| Formula | Space group | System | lab value | Method | Remark | Result |
|---|---|---|---|---|---|---|
| wurtzite-derived manganese germanium nitride | - | substitutional aluminum on the germanium site (Al_Ge), 1-in-8 replacement | undoped MnGeN2 (Pna21): band gap 2.5 eV (powder, diffuse reflectance) | HSE06 | doubtful: the k-mesh, or the interpolation on it, may be too coarse | computed largest gap near EF 2.542 eV |
| tetragonal CaYSe2F | P4/nmm, #129 | neutral fluorine vacancy (V_F), 30-site supercell | - | r2SCAN+D3(BJ)-ATM | - | computed largest gap near EF 0.382 eV; computed E_LUMO − E_HOMO 0.000 eV |
| rhombohedral K2H6SnO6 | R-3, #148 | substitutional barium on the potassium site (Ba_K), 1-in-8 replacement | - | HSE06 | - | computed largest gap near EF 5.296 eV; computed E_LUMO − E_HOMO 0.000 eV |
| monoclinic Sn3F8 (tritin octafluoride) | P21/c, #14 | substitutional germanium on the tin site (Ge_Sn) (6-fold site), 1-in-12 replacement | - | HSE06 | - | computed largest gap near EF 4.545 eV; computed E_LUMO − E_HOMO 4.545 eV |
| triclinic Na2S2O7 (sodium pyrosulfate) | P-1, #2 | - | - | r2SCAN | - | computed largest gap near EF 6.154 eV; computed E_LUMO − E_HOMO 6.154 eV |
| triclinic In6AlP5Sb2 | P1, #1 | neutral oxygen interstitial (O_i), 28-site supercell | - | r2SCAN | - | computed largest gap near EF 0.692 eV; computed E_LUMO − E_HOMO 0.692 eV |
| Cs2ZrCl6 | Fm-3m | - | Cs2ZrCl6 (Fm-3m): optical gap 4.77 eV (nanostructure, UV-visible absorption onset) | DD-PBE0 | - | computed largest gap near EF 6.512 eV; computed E_LUMO − E_HOMO 6.512 eV |
| rhombohedral NiCr2TiO6 | R3, #146 | - | - | evGW0@r2SCAN | - | computed largest gap near EF 3.449 eV; computed E_LUMO − E_HOMO 3.449 eV |